Calculated properties

Task: estimate the PBEsol result for HfV4C3 (P63/mmc, no. 194) (uniaxial [0001] strain of -1%).
Answer: density of states within about 0.4 eV of the Fermi energy 0.694 states/eV per atom, strain energy 1.144 meV per atom and uniaxial normal stress (compression negative) -3.289 GPa

Task: estimate the HSE06 result for beta-quartz germanium dioxide.
Answer: calculated lowest direct band-gap energy E_dir 5.316 eV
Experiment gives GeO2 (rutile, P42/mnm) a band gap of 4.68 eV (10 K, optical absorption).

Q: What does PBEsol give for Ti3Ni3Ga2B (Amm2, no. 38)?
A: The volume per atom is 12.6 Å^3/atom.

Q: What does PBE give for WMo (Cmmm) (+0.5% uniaxial strain along [001]) (remark: without LO-TO splitting)?
A: The highest optical phonon frequency at Γ is 240 cm^-1.

Task: estimate the PBE+D3 result for SrCd (Pm-3m, no. 221) (remark: without LO-TO splitting).
Answer: highest optical phonon frequency at Γ 97 cm^-1

Task: estimate the PBEsol result for MgCu4O5 (I-4, no. 82).
Answer: volumetric mass density 5.297 g cm⁻³, mean nearest-neighbour distance 1.928 Å, a 7.222 Å, cell parameter along the c axis 4.310 Å and mean distance d_avg of the 4 nearest atoms from the Cu site 1.933 Å

Q: What does PBE give for ordered In0.75Ga0.25P (P-4m2, no. 115) (-1.6% (001) biaxial strain)?
A: The strain energy is 3.913 meV per atom and the direction-averaged in-plane stress σip (positive for tension) is -1.566 GPa.

Task: estimate the PBEsol result for Ti3SiS8 (C2/m).
Answer: mean distance d_avg of the 3 nearest atoms from the S site 2.374 Å

Q: What does PBE give for V4W4SnSi3 (P-43m) (on the lattice of V4Co4SnSi3)?
A: The mean nearest-neighbour distance is 2.350 Å and the mean distance d_avg of the 8 nearest atoms from the W site is 2.392 Å.

Q: What does AM05 give for tin monosulfide (Fm-3m, no. 225) (at the lattice parameters of PbS)?
A: The polycrystalline shear modulus in the Voigt-Reuss-Hill approximation is 29.13 GPa, the Young's modulus (Voigt–Reuss–Hill average) is 70.78 GPa, the second-order elastic constant C11 is 101.1 GPa, the second-order elastic constant C12 is 11.53 GPa, the second-order elastic constant C44 is 21.70 GPa and the VRH Poisson's ratio is 0.215.
As measured, unstrained SnS (Pnma) has a shear modulus of 23.11 GPa (polycrystal, 97% dense, ultrasonic speeds), a Young's modulus of 39.6 GPa (ultrasonic pulse echo) and a Poisson's ratio of 0.251 (polycrystal, 97% dense, ultrasonic longitudinal and transverse speeds).

Task: estimate the WC result for NiTeSe (P3m1, no. 156) (uniaxial [0001] strain of -1%).
Answer: density of states within about 0.2 eV of the Fermi energy 0.478 states/eV per atom and average vF 5.542 10⁵ m/s

Q: What does r2SCAN give for GeSiO4 (P-6m2) (at 4 GPa)?
A: The ΔV/V0 is -2.667 %.

Task: estimate the PBE result for Na3MgYSe4 (P-43m, no. 215).
Answer: lowest zone-centre optic mode frequency (negative when imaginary) 34.25 cm^-1

Task: estimate the PBEsol result for lonsdaleite (carbon) (P63/mmc, no. 194) (under an applied pressure of 6 GPa).
Answer: me* 0.37 m0
Experimentally, C (diamond, Fd-3m) at ambient pressure has an electron mass of 0.386 m_e (single crystal, conductivity, time-resolved cyclotron resonance).

Task: estimate the PBE result for CsTlTiH6 (P3m1, no. 156).
Answer: second-order elastic constant C33 11.91 GPa, second-order elastic constant C44 8.80 GPa, VRH Poisson's ratio 0.232, vL (polycrystal) 2.275 km s⁻¹, speed of sound (shear waves, polycrystal) 1.344 km s⁻¹ and ΘD (elastic) 172.5 K

Task: estimate the PBEsol result for ordered Mg0.6Zn0.4O (R-3m, no. 166) (-3% uniaxial deformation along [1-100], cell otherwise fixed).
Answer: mean nearest-neighbour distance 2.071 Å, shortest O nearest-neighbour distance 2.059 Å and longest O bond length in the first coordination shell 2.130 Å

Task: estimate the PBE0@PBE result for a sheet of BiSbSe3 (remark: doubtful).
Answer: EA 4.62 eV

Task: estimate the PBE+D3(BJ) result for Mo2Se3Te (P3m1) (+1.2% uniaxial strain along [11-20]).
Answer: mean strain normal to the load axis -0.229 %

Q: What does rev-vdW-DF2 give for boron nitride (P-6m2, no. 187)?
A: The polycrystalline shear modulus in the Voigt-Reuss-Hill approximation is 96.33 GPa, the Young's modulus (Voigt–Reuss–Hill average) is 235.1 GPa and the ΔE relative to P63/mmc is -2.37 meV per atom.
Experiment gives BN (cubic (c-BN), F-43m) a shear modulus of 405 GPa. Experiment gives BN (hexagonal, P63/mmc) a Young's modulus of 84 GPa (ceramic).

Q: What does PET-MAD-S 1.6+D3(BJ) (machine-learned potential) give for sodium bismuth fluoride (R-3m, no. 166)?
A: The volume per atom is 14.7 Å^3/atom.

Q: What does PBE0@PBE give for a sheet of In6Se5S (+1% biaxial strain in its plane) (remark: doubtful)?
A: The EA is 4.00 eV.

Task: estimate the rSCAN result for germanium nitride (I-43d, no. 220).
Answer: calculated Eg 2.28 eV

Q: What does PBEsol give for TiRuCN (R3m, no. 160)?
A: The lowest zone-centre optic mode frequency (negative when imaginary) is 140.1 cm^-1.

Task: estimate the PBEsol result for ordered Zr2Ga0.5Al0.5C (P-6m2, no. 187).
Answer: volumetric mass density 5.989 g cm⁻³, mean nearest-neighbour distance 2.460 Å, a 3.296 Å, cell parameter along the c axis 14.32 Å and mean distance d_avg of the 3 nearest atoms from the Zr site 2.279 Å